Simulation summary

Pb2Ti2O5 in Pmmm / vdW-DF-C09 / density of states within about 0.2 eV of the Fermi level 0.309 states/eV per atom
MgSnP2O8 in #12, under biaxial strain of -0.5% in the (010) plane / r²SCAN / longest distance from Mg to its first shell of neighbours 2.191 Å / strain normal to the (010) plane 0.220 %
Ti2Pt3S4Se6 in #156, 2 GPa / r2SCAN+D3(BJ) / lattice constant a 3.592 Å / lattice constant c 26.43 Å / density 7.212 g/cm³ / mean distance to the nearest neighbour 2.464 Å / shortest distance from Se to its first shell of neighbours 2.474 Å / longest distance from Se to its first shell of neighbours 2.580 Å
MgCdZn4Se6 in P3m1 / HLE17 / mean electron mass 0.17 m_e
Fe3Co3Ni intermetallic in #107 / PBEsol / volume 11 Å³/atom
aluminum indium selenide (AlIn3Se4) in #1, ordering with P1 symmetry, 50% of pairs unlike / rev-vdW-DF2 / energy of formation -0.6 eV/atom
ZrGeSiN4 in Imma, +0.5% biaxial strain in the (001) plane / PBEsol / volume 11 Å³/atom
thulium manganese germanide (TmMn2Ge2) in #139, under biaxial strain of +1.5% in the (110) plane / PBEsol / density of states within about 0.2 eV of the Fermi level 2.350 states/eV per atom / spin polarisation near the Fermi level -79.97 % / largest spin moment on one atom 2.090 μB / energy relative to the unstrained cell 4.783 meV/atom / mean in-plane stress, positive in tension 3.406 GPa; vs observed: unstrained TmMn2Ge2 (I4/mmm): ordered moment = 6.63 μB (polycrystal, for Tm, 2 K, neutron powder diffraction)
BaHOBr in #186 / MACE-MPA-0 (machine-learned potential) / volume 25 Å³/atom
calcium rhodium iron phosphide (CaRhFeP2) in #119 / PBEsol / elastic constant C33 169.0 GPa / elastic constant C44 92.56 GPa / Poisson's ratio (Hill average) 0.219 / longitudinal speed of sound in a polycrystal 6.554 km/s / transverse speed of sound in a polycrystal 3.931 km/s / elastic Debye temperature 529.9 K
TaCr8 intermetallic in #139 / TPSS / calculated band gap 0.0 eV
Ti3VAu2 intermetallic in #8 / r²SCAN / energy of formation -0.2 eV/atom
magnesium cadmium zinc telluride (MgCd2ZnTe4) in #156 / mTASK / hole mass (harmonic mean over directions) 0.376 m_e
NiAu2In2 in P-3m1 / LDA / density of states within about 0.2 eV of the Fermi level 0.551 states/eV per atom
copper cadmium aluminum telluride (CuCd2AlTe4) in #121 / r²SCAN / calculated band gap 1.3 eV
Pt2NiSn intermetallic in #123 / GAM / bulk modulus 167 GPa